{"formula": "MnP-type NiSi", "sg": "Pnma", "xc": "HSE06+D3", "volume per atom [Å³/atom]": 11.3, "expt.": "volume 12.15 Å³/atom (diffraction)"}
{"formula": "hexagonal AlCe3", "xc": "revTPSS", "cell length a [Å]": 6.591, "cell parameter along the c axis [Å]": 5.260, "expt.": "a = 7.05, c = 5.462 Å (α, A3)"}
{"formula": "MoPt2-type Pt2V", "sg": "Immm", "xc": "r²SCAN+D3", "V spin moment [μ_B]": 1.02}
{"formula": "γ-Ni2SiO4", "xc": "vdW-DF-cx", "shear modulus (isotropic average) [GPa]": 90.5, "E (polycrystalline average) [GPa]": 238, "orientation-averaged Poisson's ratio": 0.317, "stiffness matrix element C11 [GPa]": 351, "stiffness matrix element C12 [GPa]": 150, "stiffness matrix element C13 [GPa]": 150, "expt.": "shear modulus 106 GPa (spinel, single crystal, 298 K), C11 366 GPa (single crystal, 293 K, Brillouin spectroscopy), C12 155 GPa (spinel, single crystal, 298 K); Ni2SiO4 (olivine, Pnma): Poisson's ratio 0.29 (single crystal, 298 K, Hill average of single-crystal constants, Brillouin scattering)"}
{"formula": "rock-salt CaSe", "case": "r2SCAN+rVV10 optimized structure", "xc": "DD-RSH-CAM with spin-orbit coupling", "calculated Eg (direct) [eV]": 4.56, "expt.": "smallest direct gap 4.9 eV (NaCl type, single crystal, 2 K, direct gap at X point)"}
{"formula": "kagome metal Bi5Ti3Cs", "xc": "BLYP", "shear modulus (isotropic average) [GPa]": 8.29, "E (polycrystalline average) [GPa]": 21.6, "orientation-averaged Poisson's ratio": 0.305, "stiffness matrix element C11 [GPa]": 56.9, "stiffness matrix element C12 [GPa]": 25.9, "stiffness matrix element C13 [GPa]": 7.2}
{"formula": "trigonal BiTeI", "sg": "P3m1", "xc": "r²SCAN+D3", "ε(0)": 25.8}
{"formula": "Nd3Te4", "sg": "I-43d", "xc": "optB86b-vdW", "formation energy from the elements [eV per atom]": -1.48}